Calculated properties

At the PBE level, F4 Mn1 Na1 in P21/c ((001) biaxial strain, ε = +2%) shows an atomic volume of 13.9 Å³ per atom. In experiments on unstrained F4 Mn1 Na1 (P21/c), the volume is 12.78 Å³/atom (diffraction).
At the PBE+D3(BJ) level, K2 O3 Pb1 Sn1 in C2 ((001) biaxial strain, ε = -1%) shows an atomic volume of 21.1 Å³ per atom.
According to PET-OMat-S (machine-learned potential), Ga1 O4 P1 in Pnma has an atomic volume of 11.0 Å³ per atom. In experiments on Ga1 O4 P1 (P3121), the volume is 12.60 Å³/atom (173 K, diffraction).
According to PBEsol, C1 Li4 O6 Ti1 in C2 ((001) biaxial strain, ε = -3%) has an atomic volume of 9.7 Å³ per atom.